Simulation summary

According to optB88-vdW, the (0 0 1) surface plane of TiTaB$_{3}$ (titanium tantalum boride) (Cmcm, #63) (7.7 Å film) (remark: doubtful: it includes the strain energy of another functional's geometry) has a surface formation energy of 3.88 J/m2. At the r2SCAN level, Ge1 Pb2 S1 Sn2 Te4 (Imm2, #44) shows an absorption edge at α = 10 μm⁻¹ of 1.104 eV, a reflectance at 589 nm of 59.66 %, an optical constant n at 589 nm of 4.411, an optical extinction coefficient at a wavelength of 589 nm of 3.803, an optical constant n at 193 nm of 1.182 and an optical extinction coefficient at a wavelength of 193 nm of 1.752. As measured, PtO2 (Pnnm) has a = 4.484, b = 4.539, c = 3.136 Å (experimental value quoted from Range et al. 1987, on the paper's own axes). As measured, PtO2 (P-3m1) has a density of 10.2 g/cm³. At the r2SCAN level, β-PtO2 (Pnnm) shows a unit cell dimension a of 4.512 Å, a b of 4.547 Å, a unit cell dimension c of 3.157 Å, a crystallographic density D$_{x}$ of 11.64 g/cm3, an average nearest-neighbour interatomic distance of 2.010 Å and a shortest nearest-neighbor distance of 2.010 Å. According to TM, a neutral Mg vacancy (site 3 of 3) in Mg$_{3}$Cd$_{5}$Te$_{8}$ (magnesium cadmium telluride) (Pm, #6) (32-atom cell, from the pure elements) (remark: doubtful: it includes the strain energy of another functional's geometry) has a formation enthalpy of 3.77 eV. At the r2SCAN level, an In-for-Si substitution in NbNiSi (niobium nickel silicide) (P4/nmm, #129) (1 in 8) shows a ΔE$_{sub}$ of 3.01 eV. At the HSE06 level, the (11$\bar{2}$0) surface plane of InGaAlAs$_{3}$ (indium gallium aluminum arsenide) (P3m1, #156) (4.1 Å film) shows a computed bandgap of 2.41 eV. According to r2SCAN+rVV10, the (010) surface of ScPb2BiO6 (P21/c) (8.8 Å film) has an ionization potential (IP) of 5.90 eV. According to r2SCAN, a Cd-for-In substitution (next to 3 Cu, 3 In and 8 Ni) in intermetallic Ni$_{5}$Cu$_{3}$In$_{4}$ (P3m1, #156) (1 in 12) has an electronic density of states near the Fermi level (within about 0.4 eV) of 0.535 states/eV per atom. At the r2SCAN level, a neutral O interstitial in Sr2HfTe4 (Pbam) (28-atom cell, from the pure elements) shows a formation enthalpy of -2.36 eV. According to r2SCAN+D3(BJ), a 2D form of Mo2 Nb1 S2 Se4 (Cm, #8) (1 layer) has a cleaving energy of 0.49 J/m2. At the PBEsol level, W substituting for Gd in M-type GdTaO4 (C2/c) (1 in 4) shows a unit cell dimension a of 6.951 Å, a b of 11.00 Å, a unit cell dimension c of 4.993 Å, an average distance from the dopant site to its 8 nearest neighbors of 2.346 Å and a ΔV$_{atom}$/V$_{atom}$ of -2.215 %. At the HSE06 level, La2Y2BiSb (Imma) shows a polycrystalline longitudinal sound velocity of 3.952 km/s, a shear sound speed (polycrystalline) of 2.312 km/s and a Debye characteristic temperature from elastic data of 240.8 K.